Simulation summary

PBEsol gives CuMoSe4 [P-1] (P-1-ordered, unlike-pair fraction 67%) a volumetric mass density of 6.861 g/cm³, a ⟨d_NN⟩ of 2.428 Å, a unit-cell edge length a of 8.110 Å, a b-axis length of 8.204 Å and a cell parameter along the c axis of 8.619 Å.

HSE06 predicts that hafnium monoxide [P-62m] (uniaxial ε_[11-20] = -3%, ε_⊥ = 0) has a calculated E_gap of 0.5 eV.

r2SCAN gives FePt3 [R-3m] (at the lattice parameters of MoPt3) a polycrystalline longitudinal sound velocity of 3.960 km s⁻¹, a polycrystalline transverse sound velocity of 1.876 km s⁻¹ and a Debye temperature from elastic wave velocities of 253.2 K.

SevenNet-l3i5 (machine-learned potential) gives Sc2Ti2PSb [I4mm] a Hill-averaged shear modulus G_H of 41.31 GPa, a polycrystalline Young's modulus (Hill) of 107.1 GPa, a c11 of 130.7 GPa, a c12 of 75.51 GPa, a c13 of 55.70 GPa and a c33 of 153.6 GPa.

PBEsol predicts that ScMnPd6 [P4/mmm] has a lowest optical-branch frequency at the BZ center (negative for an imaginary mode) of 101.0 cm⁻¹.

Experiment gives BaAu (Pnma) a volume of 32.83 Å³/atom (diffraction). r2SCAN gives BaAu [Pnma] a V/N of 33 Å3/atom.

HSE06 gives BaCuAs [I4_1md] (remark: doubtful) a calculated minimum direct energy gap of 0.800 eV.

r2SCAN gives Co2Pt2PdMn2Ni [C2/m] an electronic DOS in a window of about ±0.2 eV centered on the Fermi energy of 0.501 states/eV per atom, a spin polarization near E_F of -38.45 %, a Hill-averaged shear modulus G_H of 80.26 GPa, a polycrystalline Young's modulus (Hill) of 209.3 GPa, a highest spin magnetic moment among all atomic sites of 3.967 μB and an isotropic Poisson ratio (VRH) of 0.304.

PBEsol gives Ta3Sc2S6 [R32] a V/N of 17 Å3/atom.

SevenNet-l3i5 (machine-learned potential) gives Cd2Al [Immm] (remark: doubtful: it relaxed to a cell whose proportions differ from the given one's by over 8%) a V/N of 21 Å3/atom.

PBEsol+DMFT gives molybdenum diphosphide [Pa-3] a largest paramagnetic-state d-shell local moment at long times of 2.011 μB and a max. instantaneous d moment of 2.553 μB.

MGGAC gives Cs2VI5Br [I4mm] a highest spin magnetic moment among all atomic sites of 1.246 μB.

HSE06 gives FeCo4Pd8 [C2/m] (at 8 GPa) a calculated E_gap of 0.0 eV.

r2SCAN gives LiAgCu4Ga2S8 [Amm2] (at 15 GPa) a V/N of 16 Å3/atom.

WC gives an isolated sheet of lead iodide (under an in-plane biaxial strain of +0.5%) a m_e* of 0.25 m_e.

r2SCAN predicts that Ce2PdIn8 [P4/mmm] (-1.5% uniaxial strain along [100]) has an electronic DOS in a window of about ±0.4 eV centered on the Fermi energy of 0.841 states/eV per atom, a spin polarization near E_F of 49.31 % and a highest spin magnetic moment among all atomic sites of 0.864 μB.

OFR2 predicts that C10H10Br4N2Zn [P2_1/c] has a calculated minimum direct energy gap of 1.814 eV.

PET-OMAD-S (machine-learned potential) gives TaRhAl5 [P4/mmm] a formation energy from the elements of -0.4 eV/atom.

PBEsol predicts that TaV2Ge2 [P4/mbm] (+2% uniaxial strain along [100], other dimensions held) has a R at 589 nm of 53.87 %, a refractive index n (λ = 589 nm) of 3.277, an extinction coefficient k at 589 nm of 3.182, a refractive index n (λ = 193 nm) of 2.040 and an extinction coefficient k at 193 nm of 2.684.

mBJ gives MoSbF6 [R-3] a net magnetic moment μ of 0.4 μ_B/atom.

PBEsol gives Zn3Al3Si2TaO14 [P321] a calculated E_gap of 3.3 eV.

r2SCAN predicts that Hf2TiVO8 [Pmm2] (+1.6% uniaxial strain along [010], other dimensions held) has a ⟨d_NN⟩ of 1.965 Å, a min. V–1NN distance of 1.873 Å and a distance from vanadium to the furthest atom in its first coordination sphere of 2.005 Å.

PBEsol predicts that Ti2SiGeO8 [I-4m2] (at the lattice parameters of Hf2SiGeO8) has a Hill-averaged shear modulus G_H of 56.78 GPa, a polycrystalline Young's modulus (Hill) of 148.2 GPa, a c11 of 198.1 GPa, a c12 of 28.66 GPa and a c13 of 111.1 GPa.

BEEF-vdW gives BaVO3 [P2_1/m] (at the lattice parameters of SrVO3) a highest spin magnetic moment among all atomic sites of 0.965 μB.